First-principles data

cubic Co (cobalt metal) (space group No. 225), (001) in-plane biaxial strain of -1.2%
functional: EAM (force field)
mean atomic volume: 11.2 A^3/atom
experiment: unstrained Co (Fm-3m): volume 11.13 Å³/atom (291 K, diffraction)

orthorhombic Li2CuO2 (dilithium cuprate) (space group No. 44)
functional: PBE+D3(BJ)
electronic density of states near the Fermi level (within about 0.4 eV): 0.180 states/eV per atom
spin polarization near the Fermi level: -96.13 %
maximum local spin moment: 0.626 μ_B
experiment: Li2CuO2 (Immm): ordered moment 0.92 μB (for Cu, very low temperature)

trigonal Si2CGe (space group No. 156), uniaxial strain ε = -3.6% along [0001]
functional: PET-OMat-S (machine-learned potential)
remark: without LO-TO splitting
ω_max(Γ): 725 1/cm

trigonal ZnCuAsF (space group No. 156), pressurized to 6 GPa
functional: DFT (LDA)
mean atomic volume: 15.0 A^3/atom

orthorhombic SiTeO4 (space group No. 65)
functional: MACE-MPA-0+D3(BJ) (machine-learned potential)
lowest optical-branch frequency at the BZ center (negative for an imaginary mode): 34.90 1/cm

rhombohedral Li2Na2OSe (space group No. 160)
functional: PBE+D3
calculated minimum vertical band gap: 1.596 eV

monoclinic Si2GeN4 (space group No. 11), uniaxial strain ε = -1% along [100]
functional: GFN1-xTB (tight binding)
m_e*: 0.96 m_e

hexagonal ReWS2Se2 (space group No. 187)
functional: PBE+D3(BJ)
length of lattice vector a: 3.260 Å
lattice parameter c: 12.16 Å
mass per unit volume: 8.782 g/cm3
average nearest-neighbor distance: 2.460 Å
shortest center-to-vertex distance in the W coordination polyhedron: 2.531 Å
distance from W to its farthest first-shell neighbor: 2.531 Å

orthorhombic NiAl (nickel monoaluminide) (space group No. 62)
functional: DFT-PBE
mean atomic volume: 12.3 A^3/atom
experiment: NiAl (Pm-3m): volume 11.96 Å³/atom (diffraction)

rhombohedral Ga3In2PSb4 (space group No. 160), (10-10) in-plane biaxial strain of -3%
functional: DFT-PBE
ε_⊥ (normal to the (10-10) plane): 2.348 %

trigonal Al3CuCo (space group No. 156), (11-20) in-plane biaxial strain of -1%
functional: DFT-PBEsol
ε_⊥ (normal to the (11-20) plane): 0.586 %

monoclinic InScN2 (space group No. 12)
functional: PET-MAD-S 1.6+D3(BJ) (machine-learned potential)
mean atomic volume: 11.8 A^3/atom

hexagonal SrBPF10 (space group No. 189)
functional: DFT-PBE
ΔE_f: -3.04 eV/atom

monoclinic Al2Se3 (aluminium selenide) (space group No. 9)
functional: PET-OMat-S+D3(BJ) (machine-learned potential)
mean atomic volume: 24.4 A^3/atom
experiment: volume 24.63 Å³/atom (diffraction)

cubic LuTe (lutetium monotelluride) (space group No. 225), lattice fixed to that of LuSe
functional: DFT-PBEsol
electronic density of states near the Fermi level (within about 0.2 eV): 0.408 states/eV per atom
average band velocity magnitude at E_F: 9.942 10⁵ m/s
VRH shear modulus G: 44.17 GPa
VRH Young's modulus: 122.0 GPa
elastic constant C11: 446.5 GPa
elastic constant C12: 33.56 GPa

GeO, sheet
functional: DFT (LDA)
lowest optical-branch frequency at the BZ center (negative for an imaginary mode): 127.6 1/cm

NaHgNiF6 (space group P-31c)
functional: PBE+U
maximum local spin moment: 2.310 μ_B

Se (space group P3121), -1.5% biaxial strain in the (0001) plane
functional: PET-OMAD-S+D3(BJ) (machine-learned potential)
energy difference ΔE with respect to the unstrained lattice: 1.559 meV per atom
average in-plane stress (tensile positive): -0.783 GPa

AlTaO4 (space group Cmc21)
functional: DFT-PBEsol
mean atomic volume: 11.9 A^3/atom
experiment: AlTaO4 (C2/m): volume 11.73 Å³/atom (diffraction)

Ge3Si5C5Sn3 (space group P3m1), +2% uniaxial strain along [1-100], other dimensions held
functional: rev-vdW-DF2
average nearest-neighbor distance: 2.089 Å
shortest center-to-vertex distance in the C coordination polyhedron: 1.862 Å
distance from C to its farthest first-shell neighbor: 2.218 Å

cubic molybdenum(VI) fluoride
functional: hybrid DFT (HSE06)
calculated E_g: 5.98 eV

hexagonal W4ZrC5 (space group No. 187)
functional: DFT-PBE
mean atomic volume: 10.9 A^3/atom

orthorhombic V2GeO (space group No. 65), pressurized to 8 GPa
functional: DFT-PBEsol
length of lattice vector a: 4.917 Å
lattice parameter b: 7.304 Å
lattice parameter c: 2.581 Å
mass per unit volume: 6.827 g/cm3
average nearest-neighbor distance: 2.091 Å
shortest center-to-vertex distance in the Ge coordination polyhedron: 2.458 Å

monoclinic Cr4KCsAs4 (space group No. 12)
functional: LAK
remark: doubtful: it includes the strain energy of another functional's geometry
ΔE_f: -0.03 eV/atom